First-principles data

Crystal & Symmetry & System & Functional & Volume [Å3/atom] & lab value \\
\hline
Na$_{3}$PAs$_{2}$Br$_{2}$ & No. 42 & - & GGA-PBEsol & 28.4 & - \\
ordered Sn$_{0.25}$Ge$_{0.75}$ & No. 156 & - & GFN1-xTB (tight binding) & 26.2 & - \\
Ag$_{2}$NiSn & No. 216 & - & DFT-LDA & 15.6 & - \\
Al2PAs & P3m1 & - & PET-OMAD-S (machine-learned potential) & 21.6 & - \\
alpha-Ga2O3 & R-3c & - & PET-OMAD-S (machine-learned potential) & 9.7 & Ga2O3 (C2/m): volume 10.44 Å³/atom (273 K, diffraction) \\
rhombohedral indium monoselenide & - & - & DFT-LDA & 27.5 & - \\
CsRbNaScF$_{6}$ & No. 216 & - & PET-MAD-S 1.6 (machine-learned potential) & 16.5 & - \\
CuInI$_{4}$ & No. 166 & - & optB88-vdW & 34.0 & - \\
Ta$_{2}$CrN$_{3}$ & No. 71 & - & SevenNet-l3i5 (machine-learned potential) & 10.2 & - \\
Y$_{3}$GeN$_{3}$O$_{2}$ & No. 42 & +0.75% biaxial strain in the (001) plane & CHGNet 0.3.0 (machine-learned potential) & 13.2 & - \\
Mg3Sb2 & P-3m1 & -2% biaxial strain in the (10-10) plane & GGA-PBEsol & 25.3 & unstrained Mg3Sb2 (P-3m1): volume 26.18 Å³/atom (diffraction) \\
Pa$_{3}$Sb$_{4}$ & No. 220 & +0.5% uniaxial strain along [110] & r²SCAN & 27.4 & - \\
palladium ditelluride & No. 164 & -3% biaxial strain in the (0001) plane & GGA-PBE & 25.3 & unstrained PdTe2 (P-3m1): volume 23.90 Å³/atom (113 K, diffraction) \\
W$_{3}$MoS$_{2}$Se$_{6}$ & No. 6 & - & MACE-MPA-0+D3(BJ) (machine-learned potential) & 20.0 & - \\
GeMoS$_{4}$ & No. 74 & - & rev-vdW-DF2 & 20.1 & - \\
CsNaBeF4 & P63 & - & r²SCAN & 17.8 & - \\
zirconium orthosilicate & No. 26 & - & MACE-MPA-0 (machine-learned potential) & 17.9 & ZrSiO4 (I41/amd): volume 10.88 Å³/atom (diffraction) \\
MgCdTe2 & P3m1 & - & GGA-PBEsol & 33.6 & - \\
D019 Ti$_{3}$Ga & - & - & GGA-PBE & 16.4 & volume 16.54 Å³/atom (diffraction) \\
cubic germanium monoselenide & - & - & r²SCAN & 22.0 & GeSe (Pnma): volume 22.57 Å³/atom (diffraction) \\
PbSnF$_{2}$Cl$_{2}$ & No. 99 & - & r²SCAN & 20.0 & - \\
Pt$_{2}$Ni$_{2}$GeSi$_{3}$ & No. 6 & - & GGA-PBE & 14.1 & - \\
Pb3SnSe4 & P4/mmm & - & GFN1-xTB (tight binding) & 25.0 & - \\
ordered Sn$_{0.2}$Si$_{0.8}$ & No. 8 & -1% biaxial strain in the (010) plane & GFN1-xTB (tight binding) & 23.3 & - \\